r2SCAN+rVV10, averaged at 300 K run on BaAg₂S₂ [P3̄m1, trigonal] finished: direction-averaged hole mass = 0.81 m0
r2SCAN+rVV10 run on CH3NH3F [R3m] finished: net spin moment = 0.0 μB per atom
AMSET (r2SCAN's bands fitted to HSE06's, with spin-orbit coupling) run on wurtzite BeO [P63mc], temperature: 300, bands: hse06, carriers: holes, doping: 19 finished: p-type Seebeck coefficient S (10¹⁹ cm⁻³, 300 K, AMSET) = 447 uV/K
DFT-r2SCAN run on CaRu₂As₂ [I4/mmm, tetragonal] finished: phonon-limited resistivity at room temperature along the most conductive direction (r2SCAN) = 15.91 micro-ohm cm, ratio of the largest to the smallest principal resistivity calculated with r2SCAN = 1.76, r2SCAN electron-phonon resistivity at 77 K in the Ziman approximation = 3.82 micro-ohm cm, r2SCAN relative temperature coefficient of the electron-phonon resistivity, d(ln ρ)/dT, at room temperature = 0.36 % per K, τ_Drude (300 K, r2SCAN) = 15.0 fs, Drude plasma frequency calculated with r2SCAN = 3.82 eV
DFT-r2SCAN run on ThPd₅ [Cmmm, orthorhombic] finished: mass density = 12.25 g/cm³, E_compound − E_competing phases = -8 meV per atom, cohesion energy = 5.11 eV/atom, N(EF) = 0.26 per eV per atom
DFT-r2SCAN run on K₄MgZnO₄ [Pbam, orthorhombic] finished: ΔEf = -1.7 eV/atom
r2SCAN+rVV10 run on 1T-SnSeS finished: lowest optical phonon frequency = 145 cm⁻¹, highest Γ-point phonon frequency including LO–TO splitting = 329 cm⁻¹
DFT-r2SCAN run on La₃CuSnSe₇ [P6₃, hexagonal] finished: high-frequency relative permittivity = 7.97, lowest optical phonon frequency = 38 cm⁻¹, highest Γ-point phonon frequency including LO–TO splitting = 266 cm⁻¹, refractive index for light polarised along the slowest principal axis = 2.83, mean Born dynamical charge on Sn = 3.05 e
r2SCAN+rVV10 run on BeSn₂F₆ [C2, monoclinic] finished: average volume per atom = 15 Å^3/atom
optB86b-vdW run on KPd₂Se₃ [R3̄m, rhombohedral] finished: ΔEf = -0.6 eV/atom
DFT-r2SCAN run on NaZr2CO2 [P-3m1] finished: line resistivity at 8 nm linewidth and 300 K (square cross-section, r2SCAN) = 30.2 micro-ohm cm
r2SCAN+rVV10 run on SrPdAs₂ [Pmmm, orthorhombic] finished: average volume per atom = 24 Å^3/atom
r2SCAN, averaged at 300 K run on CaSnN2 [P63/mmc] finished: direction-averaged hole mass = 0.71 m0
DFT-r2SCAN run on Nb₂In₇C [R3̄m, rhombohedral] finished: average volume per atom = 22 Å^3/atom
HSE06+D3 run on P2S [Cmcm] finished: net spin moment = 0.0 μB per atom
DFT-HSE06 run on Cs2Te3 [Immm] finished: computed bandgap energy = 1.3 eV
DFT-HSE06 run on Rb2InCrI6 [P-1] finished: computed bandgap energy = 0.9 eV
DFT-PBEsol run on ZrNb7 [R-3m] finished: logarithmic average phonon frequency ω_log = 12.3 meV, intrinsic London penetration depth = 53 nm, ξ0 (clean limit) = 11 nm, superconducting gap variation over the Fermi surface = 18 %, electron–phonon coupling constant times mean square phonon energy = 360 meV²
DFT-r2SCAN run on Zr₂BeP₂ [P6₃/mmc, hexagonal] finished: mass density = 5.40 g/cm³, E_compound − E_competing phases = 112 meV per atom, cohesion energy = 5.53 eV/atom, N(EF) = 0.25 per eV per atom
r2SCAN+rVV10 run on KN₃ (potassium azide) [Pa3̄, cubic] finished: B0 = 20 GPa; vs experimental value: KN3 (I4/mcm): bulk modulus = 18.6 GPa (powder, X-ray equation of state)
DFT-r2SCAN run on AgPTe₂ [R3̄m, rhombohedral] finished: ⟨σ_abs⟩/V over the 700–1350 nm band for a small sphere in H₂O = 1.6 μm² per μm³, ⟨σ_abs⟩/V over the 400–700 nm band for a small sphere in H₂O = 5.2 μm² per μm³
DFT-r2SCAN run on Li₂BaTe₂ [I4/mmm, tetragonal] finished: ΔEf = -1.5 eV/atom
r2SCAN with independent particles and HSE06's gap, at 589 nm run on Ti₄Nb₂O₁₃ [C2/c, monoclinic] finished: double refraction at 589 nm (if that is longer than the direct-gap wavelength) = 0.109, n at 589 nm (for ħω < direct Eg) = 2.48
PBEsol, Reuss's bound at 300 K run on ZnBeSi₂O₆ [C222, orthorhombic] finished: bulk modulus in the Reuss approximation at room temperature calculated with the PBEsol functional = 131 GPa
DFT-HSE06 run on CsZnSb₂ [P2₁/c, monoclinic] finished: computed bandgap energy = 0.7 eV
a calculation of masses (PBEsol's bands fitted to HSE06's, with spin-orbit coupling) run on KCaI₃ (potassium calcium iodide) [R3c, rhombohedral], carriers: both finished: me* (HSE06, lightest direction) = 0.30 m0, largest principal electron effective mass (HSE06) = 0.43 m0, density of states effective mass for electrons mde with the HSE06 hybrid functional = 0.32 m0, assured HSE06 electron DOS effective mass = 0.32 m0, HSE06 Fermi surface complexity factor for electrons = 1.0, assured electron complexity factor (HSE06) = 1.0
DFT-r2SCAN run on CsCl-type TiTc finished: average volume per atom = 15 Å^3/atom; vs experimental value: volume = 15.04 Å³/atom (diffraction)
r2SCAN+rVV10 run on Ti₅SiSb₂ [I4/mcm, tetragonal] finished: average volume per atom = 17 Å^3/atom
r2SCAN+rVV10 run on Cu₂SiTe₃ [Imm2, orthorhombic] finished: ΔEf = -0.1 eV/atom
isotropic Eliashberg theory in PBEsol run on Li₃Cu₂Be [C2/m, monoclinic] finished: isotropic Eliashberg Tc = 0.4 K
Boltzmann equation in PBEsol run on ThNCl (thorium nitride chloride) [P4/nmm, tetragonal], temperature: 300 finished: isotropic average of κph at room temperature from the Peierls-Boltzmann equation at the PBEsol level = 7.88 W/m·K
DFT-r2SCAN run on CsWO2F3 [Ima2] finished: net spin moment = 0.0 μB per atom